Calculated properties

compound	symmetry	case	functional	remark	theoretical E_g [eV]	expt.
Ba2SnTiO6	Fm-3m	-	HSE06	-	4.18	-
BaMgSe2	R-3m	-	GW (G0W0 from PBEsol)	-	2.85	-
MoSTe	R3m	-	HSE06@PBE	-	0.73	-
CuBiSCl2	Cmcm	-	LDA	-	0.57	band gap = 1.44 eV (polycrystal, optical transmission)
SiGe7	P-43m	-0.5% biaxial strain in the (001) plane	B3PW91	-	1.07	-
beta-SnSe	Cmcm	-3% [100] uniaxial strain, lateral dimensions fixed	LDA	doubtful	0.00	unstrained SnSe (Pnma): band gap = 0.9 eV (indirect)
K4CdP2	R-3m	-	GLLB-SC	-	2.82	-
Ta2WMo2	I4mm	ε_biax = -1.5% in the (001) plane	GGA-PBE	-	0.00	-
Ca3HfTiO7	I4mm	-	PBE0	-	3.93	-
B2 AlNi	Pm-3m	ε_biax = +4.5% in the (111) plane	r²SCAN	-	0.00	unstrained AlNi (CsCl structure, Pm-3m): band gap = 0 eV (metallic, no gap)
V3Co2NiSi3	P3m1	+1.6% uniaxial strain along [1-100]	LDA	-	0.00	-
BaHfSi3O9	P-6c2	ε_biax = -0.8% in the (0001) plane	BLYP	-	5.04	-
CsCrS2	R-3m	-	GGA-PBEsol	-	0.65	-
NbW2Re	P4mm	-	GGA-PBE	-	0.00	-
CaZn2P2	P-3m1	-	PBEsol0	-	2.07	-
ZrSnS3Se	P3m1	at 4.5 GPa	PBE0	-	1.55	-